HSE06@PBE predicts that ordered Al0.5Ga0.5N (space group P3m1) (-1.2% uniaxial strain along [0001]) has a computed smallest direct gap of 4.319 eV.

PBEsol gives BaTeCl (space group C2/m) a hole mass (harmonic mean over directions) of 0.917 m_e.

r2SCAN predicts that ordered ZnAs0.75P1.25 (space group P1) has an energy of formation of -0.27 eV/atom.

r2SCAN predicts that AlPO4 (aluminum phosphate) (space group P6422) has a volume of 14.2 Å³/atom. In experiments on AlPO4 (P3121), the volume is 12.89 Å³/atom (diffraction).

r2SCAN predicts that Ag2Co8Ni (space group C2/m) has a density of 9.351 g/cm³, a mean distance to the nearest neighbour of 2.404 Å, a lattice constant a of 12.74 Å, a lattice constant b of 3.795 Å, a lattice constant c of 5.744 Å and a β of the conventional cell of 107.5 °.

r2SCAN predicts that CuZnInSe3 (space group Cm) has a density of 5.548 g/cm³, a mean distance to the nearest neighbour of 2.451 Å, a lattice constant a of 7.067 Å, a lattice constant b of 12.21 Å, a lattice constant c of 7.075 Å and a β of the conventional cell of 109.5 °.

PBEsol predicts that Co4Ga3Ge (space group R-3m) has a volume of 11.5 Å³/atom.

AM05 predicts that Nb3TiSi2Sn2 (space group P-6m2) (remark: doubtful: it includes the strain energy of another functional's geometry) has an energy relative to the P3m1 order of 0.378 meV/atom.

PBEsol predicts that Cu6Si (space group P4/mmm) has an energy of formation of 0.04 eV/atom.

SevenNet-l3i5 (machine-learned potential) gives LiMn3C (space group Pm-3m) (remark: without LO-TO splitting) a top optical phonon of 902 cm-1.

HSE06 predicts that Ag3PSe4 (space group Pmn21) (remark: doubtful: this method may have relaxed the cell to another structure than the given one) has a computed smallest direct gap of 1.359 eV.

MS0 gives MoCo2Ti (space group I4/mmm) (at 5 GPa) a density of states within about 0.2 eV of the Fermi level of 1.092 states/eV per atom and a mean Fermi velocity of 3.425 10⁵ m/s.

HISS gives VB4 (space group Immm) an elastic Debye temperature of 1319 K.

r2SCAN gives TiSTe (space group I212121) a volume of 32.0 Å³/atom.

PBEsol predicts that B19 TiAu (-0.75% uniaxial strain along [010]) has a net moment of 0.25 μB/atom.

PBEsol gives BaAg2MnS4 (space group I222) a longest distance from S to its first shell of neighbours of 2.691 Å.

OFR2 predicts that PtVMoTe6 (space group Cm) (remark: doubtful: it includes the strain energy of another functional's geometry) has an energy of formation of -0.34 eV/atom.

MS2 gives rutile vanadium dioxide a computed band gap of 0.00 eV. In experiments on VO2 (P21/c), the band gap is 0.6 eV (298 K).

LDA predicts that Ag2Au5 (space group R-3m) has a density of states within about 0.2 eV of the Fermi level of 0.281 states/eV per atom.

vdW-DF-C09 gives Zr3PtS6Se2 (space group P3m1) a computed smallest direct gap of 1.102 eV.

HSE06 gives Sr3Al3Ge2NbO14 (space group P321) a computed smallest direct gap of 5.676 eV.

r2SCAN gives SrZn5Bi4 (space group P-3m1) a volume of 26.8 Å³/atom.

HSE06+D3(BJ) gives C18H18Br2N2O2 (space group P-1) a computed band gap of 4.49 eV.

PET-OMat-S (machine-learned potential) predicts that Cu2CdGeTe4 (space group I-42m) (+1% uniaxial strain along [001]) has a volume of 29.6 Å³/atom.

PBEsol predicts that Ba5SrLa2Sn8 (space group I4/mmm) has a density of states within about 0.4 eV of the Fermi level of 0.700 states/eV per atom.

MACE-MPA-0 (machine-learned potential) predicts that Sr5BiPO2 (space group Cm) has a bulk modulus of 38 GPa.

LDA (VWN) predicts that La3ScPt4 (space group P4/mmm) has a computed band gap of 0.00 eV.

vdW-DF2 predicts that Cu7Sn3 (space group C2/m) has a density of states within about 0.2 eV of the Fermi level of 0.310 states/eV per atom.

PET-MAD-S 1.6 (machine-learned potential) gives ordered Mg0.25Hg0.75Se0.25Te0.75 (space group P3m1) a volume of 33.7 Å³/atom.

r2SCAN gives post-aragonite barium carbonate (remark: doubtful) a hole mass (harmonic mean over directions) of 2.173 m_e.

r2SCAN+D3(BJ) predicts that CsNaZnS2 (space group C2/c) (+3% uniaxial strain along [100]) has a computed smallest direct gap of 3.047 eV.

PBEsol predicts that CoSnO3 (cobalt metastannate) (space group R-3) (-3% uniaxial strain along [0001], other dimensions held) has a density of states within about 0.2 eV of the Fermi level of 0.708 states/eV per atom, a spin polarisation near the Fermi level of -99.37 %, a largest spin moment on one atom of 2.563 μB, an energy relative to the unstrained cell of 7.119 meV/atom and a uniaxial stress, positive in tension of -6.659 GPa.